DFT results

Li₂MgCdBi₂ in P4̄m2 was studied in HSE06, where its calculated band gap Eg equals 0.35 eV. Measurements on SnO (P4/nmm) find a density of 6.45 g/cm³ (given as specific gravity). tetragonal tin monoxide was studied in r2SCAN+U, where its density ρ equals 6.25 g/cm³. Within r2SCAN+U, Ba2CrTcO6 in Fm-3m is found to have a net magnetization of 0.10 μ_B/atom. Within r2SCAN, FeGe2 in I4/mcm is found to have a net magnetization of 0.00 μ_B/atom. Experiment gives K3Mn2Cl7 (I4/mmm) a density of 2.45 g/cm³ (K3Mn2Cl7 type, tetragonal, pycnometry). Within r2SCAN+U, K₃Mn₂Cl₇ in I4/mmm is found to have a density ρ of 2.46 g/cm³ and a formation energy with respect to competing phases of 5 meV atom⁻¹. honeycomb-ordered Na₃Ni₂SbO₆ was studied in HSE06, where its calculated band gap Eg equals 4.12 eV. Within HSE06, Li₁₀Zn₂O₇ in P1̄ is found to have a calculated band gap Eg of 5.08 eV. Within r2SCAN+rVV10, Cu2SiS3 in Imm2 is found to have an enthalpy of formation of -0.54 eV/atom. ZrIrSi in Pnma was studied in PBE, where its density ρ equals 10.63 g/cm³, its formation energy with respect to competing phases equals -141 meV atom⁻¹, its E_coh equals 7.16 eV/atom and its electronic density of states at the Fermi level N(EF) equals 0.63 per eV per atom. Within r2SCAN, sodium hafnate (Na₂HfO₃) in C2/m is found to have a r2SCAN electronic dielectric constant of 3.26. BaGdAuSe₃ in Cmcm was studied in r2SCAN (remark: the magnetic order is undecided), where its net magnetization equals 0.00 μ_B/atom. GaBO3 in C2/c was studied in PBE, where its enthalpy of formation equals -2.02 eV/atom. Within r2SCAN+U, TiV₂O₆ in Pmn2₁ is found to have a V/N of 10.1 Å³/atom. Ag3Ni2F7 in C2/m was studied in r2SCAN+U, where its enthalpy of formation equals -1.66 eV/atom. Within PBE, BaAlSiH in P3m1 is found to have an enthalpy of formation of -0.45 eV/atom. CaFe₄Au₃O₁₂ in Im3̄ was studied in r2SCAN, where its net magnetization equals 0.00 μ_B/atom. Within r2SCAN, NaFe₂PN₄ in Pmn2₁ is found to have an enthalpy of formation of -0.42 eV/atom. ScHfIr₆B₂ in P4/mmm was studied in r2SCAN, where its modulus of rigidity (G) equals 108 GPa and its E-modulus equals 285 GPa. Within r2SCAN+rVV10, MnSiTe3 in R-3 is found to have a net magnetization of 0.80 μ_B/atom. Within PBE, TaMo2B2 in P4/mbm is found to have an enthalpy of formation of -0.54 eV/atom. MnFe₂Al₅ in I4/mmm was studied in r2SCAN, where its enthalpy of formation equals -0.21 eV/atom. Within r2SCAN+rVV10, Ga2HfF6 in R-3 is found to have a calculated band gap Eg of 1.63 eV. La₂TeBr₂ in P3̄m1 was studied in r2SCAN+rVV10, where its enthalpy of formation equals -1.95 eV/atom. LiClO4 in Cmcm (species: O2, start: crystal) was studied in r2SCAN, where its first-step weight loss due to O₂ release equals 60.2 %. Within r2SCAN, YReB₂ in Pnma is found to have a calculated band gap Eg of 0.00 eV. Measurements on Mn2TiO4 (Fd-3m) find a volume of 11.67 Å³/atom (diffraction). Within r2SCAN+U, manganese orthotitanate (Mn₂TiO₄) in I4̄2d is found to have a V/N of 13.7 Å³/atom. Measurements on LiZnN (F-43m) find a band gap of 1.91 eV (at an unstated temperature). lithium zinc nitride (LiZnN) in F4̄3m was studied in G0W0 with the Wannier-Mott model (from r2SCAN) (remark: with the Wannier-Mott model standing in for that equation), where its calculated G0W0+BSE optical gap equals 1.95 eV. Within HSE06, Ag₂MgO₄ in I4₁/a is found to have a calculated Eg (direct) of 2.38 eV. MnFeCoPt in F-43m (double counting: fixed, kelvin: 600) was studied in PBEsol+DMFT at 600 K with a fixed double counting, where its proportion of states on the magnetic ions at the poorer edge of the DMFT band gap, defined as 0 if the gap is absent or set by a broad band equals 0.0 %. Within r2SCAN, Tl₃La₂Br₁₅ in R32 is found to have a net magnetization of 0.00 μ_B/atom. In experiments on Li2WO4 (R-3), the optical gap is 4.1 eV (direct allowed Tauc fit, UV-Vis Kubelka-Munk Tauc plot). lithium tungstate-IV was studied in HSE06, where its calculated band gap Eg equals 5.29 eV. Within PBE, K₃TaTe₄ in Cmc2₁ is found to have a V/N of 41.0 Å³/atom.